DFT results

| crystal | symmetry | system | theory | mean atomic volume [Å^3/atom] | measured |
|---|---|---|---|---|---|
| TiW | Cmmm | -1.5% uniaxial strain along [010] | PBE | 16.1 | - |
| TiAgAl2 | P4/mmm | at 6 GPa | SevenNet-0 (machine-learned potential) | 15.6 | - |
| ordered GaAs0.75Sb0.25 | Cm | - | GFN1-xTB (tight binding) | 25.3 | - |
| BaSO4 | Cmcm | - | SevenNet-0 (machine-learned potential) | 17.6 | BaSO4 (Pnma): volume 14.45 Å³/atom (diffraction) |
| SrCoOS | Pmmm | external pressure of 4 GPa | PBE | 17.4 | - |
| HgNi3OF6 | Cmc21 | - | PBE+U | 12.0 | - |
| orthorhombic WTe2 | - | ε_biax = -2.4% in the (001) plane | rev-vdW-DF2 | 25.4 | - |
| Hf5NbN6 | C2/m | - | PBEsol | 11.2 | - |
| ordered In0.75Ga0.25Te | P3m1 | - | PBE+D3(BJ) | 34.0 | - |
| ordered Sn1.5Ge1.5N4 | Pm | ε_biax = -2.25% in the (001) plane | PBEsol | 13.7 | - |
| rock-salt HgO | - | - | PBE+D3(BJ) | 14.6 | HgO (Imm2): volume 16.13 Å³/atom (diffraction) |
| NbGeSb | P4/nmm | +3% axial strain in the [110] direction | PBEsol | 19.1 | - |
| NiAl2 | Fm-3m | - | PBEsol | 14.9 | - |
| Sc2RuAlO6 | C2/m | at 12 GPa | PBEsol | 10.3 | - |
| corundum-type In2O3 | R-3c | ε_biax = -2% in the (0001) plane | PET-OMat-S (machine-learned potential) | 13.0 | unstrained In2O3 (R-3c): volume 12.61 Å³/atom (diffraction) |
| ScZnGaO4 | R3m | - | MACE-MPA-0 (machine-learned potential) | 11.7 | - |